Simulation summary

1. La2Ir2In (space group C2/c), 193Ir Mössbauer spectrum: r2SCAN isomer shift against Ir metal (Ir) 1.51 mm/s
2. Ta-V-Mo compound Ta5VMo6 (space group Immm): r2SCAN mean Bader charge (Ta) 0.53 e, mean Bader charge (V) 0.74 e, mean Bader charge (Mo) -0.57 e
3. H1 Se1 Y1 (space group P-6m2): HSE06 theoretical least direct gap 2.74 eV, theoretical band gap with spin-orbit coupling 2.30 eV
4. YMnRhGe2 (yttrium manganese rhodium germanide) (space group I-4m2): r2SCAN elastic constant (C11) 195 GPa, elastic constant (C12) 80.2 GPa, elastic constant (C13) 82.4 GPa, elastic constant (C33) 207 GPa, elastic constant (C44) 70.4 GPa, elastic constant (C66) 69.0 GPa
5. Ga1 Mg2 N4 Sb1 (space group Pmn21): r2SCAN gap slope with pressure 36.5 meV/GPa, theoretical gap slope with log volume -5.23 eV, theoretical least direct gap slope with log volume -5.23 eV, hydrostatic bulk modulus 143 GPa
6. Ag-In-Ga compound AgInGa11 (space group C2/m): r2SCAN states at the Fermi level per eV per atom of its element (Ag 4d) 0.065, states at the Fermi level per eV per atom of its element (In 5s) 0.16, states at the Fermi level per eV per atom of its element (In 5p) 0.26, states at the Fermi level per eV per atom of its element (Ga 4s) 0.10, states at the Fermi level per eV per atom of its element (Ga 4p) 0.28
7. Ba-Sr-Zn compound Ba4SrZn (space group P4/mmm): r2SCAN plasma frequency 1.80 eV, rms Fermi velocity 3.49 ×10⁵ m/s, resistivity times mean free path 58.3 ×10⁻¹⁶ Ω m², lowest plasma frequency 0.48 eV, highest plasma frequency 2.18 eV, resistivity times mean free path along best axis 40.4 ×10⁻¹⁶ Ω m²
8. AgPbPuSe3 (silver lead plutonium selenide) (space group P21/m): r²SCAN+rVV10 energy above hull 45 meV/atom, cohesive energy 4.03 eV/atom, density 8.31 g/cm³, formation energy with spin-orbit coupling -0.959 eV/atom
9. Eu1 Ge1 Li2 S2 Se2 (space group C2): r2SCAN nearest neighbours (Ge–S) 2.22 Å, nearest neighbours (Ge–Se) 2.36 Å, nearest neighbours (Li–S) 2.44 Å, nearest neighbours (Eu–S) 3.12 Å
10. Ca3Rh4Ga4 (space group I-43m): r2SCAN nearest neighbours (Rh–Ga) 2.37 Å, nearest neighbours (Ca–Ga) 3.11 Å
11. BaLa2BeO5 (space group P21/c): r2SCAN volume 14.1 Å³ per atom; vs experiment: volume = 14.01 Å³/atom (diffraction)
12. Sm3NpN4 (samarium neptunium nitride) (space group P2/c): r2SCAN mean Bader basin volume (Sm) 16.4 Å³, mean Bader basin volume (Np) 17.5 Å³, mean Bader basin volume (N) 14.8 Å³
13. A15 Nb3Ge: r2SCAN wavelength (dip in reflectance) 430 nm, reflectance (dip in reflectance) 53 %
14. Ga3 Pd1 Pt1 Rh1 Sc3 (space group P-6): r2SCAN formation energy -0.99 eV per atom
15. RbMgGaF6 (rubidium magnesium gallium fluoride) (space group Imma): r2SCAN quadrupole coupling size (Mg) 6.62 MHz, highest NQR line (Mg) 1.97 MHz, field gradient Vzz (Ga) 4.88 ×10²¹ V/m², field gradient's asymmetry (Ga) 0.16, quadrupole coupling size (Ga) 20.2 MHz, highest NQR line (Ga) 10.1 MHz
16. Pr-Co-Al compound Pr2Co6Al19 (space group C2/m): r2SCAN mean interband ε2 from 800 to 2500 nm 33
17. La2MgAlO6 (space group R-3): r2SCAN resistivity times mean free path along worst axis 51.0 ×10⁻¹⁶ Ω m², spin polarisation of current -100 %
18. Ti5B2Sb (space group I4/mcm): r2SCAN site moments (B) -0.04 μB
19. Ba2 O2 S2 Si1 (space group P21/m): r²SCAN shifted to the HSE06 gap refractive index at 589 nm (along b) 1.99, refractive index at 589 nm (at 35° from a) 2.01, refractive index at 589 nm (at 16° from c) 2.07
20. Ti-Nb compound Ti3Nb13 (space group Amm2): r2SCAN plasma frequency 5.95 eV, rms Fermi velocity 4.06 ×10⁵ m/s, resistivity times mean free path 5.91 ×10⁻¹⁶ Ω m², lowest plasma frequency 5.85 eV, highest plasma frequency 6.15 eV, resistivity times mean free path along best axis 5.59 ×10⁻¹⁶ Ω m²
21. Ni1 O6 Te1 Ti1 (space group P-31c): HSE06 theoretical least direct gap 4.17 eV, theoretical band gap with spin-orbit coupling 3.87 eV
22. La-Fe-Co compound La8FeCo2 (space group C2/m): r2SCAN volume 31.6 Å³ per atom
23. KBiCuBr6 (space group C2): r²SCAN+rVV10 formation energy -0.91 eV per atom
24. C4H6N4 (space group C2/c): r²SCAN+rVV10 bulk modulus 17 GPa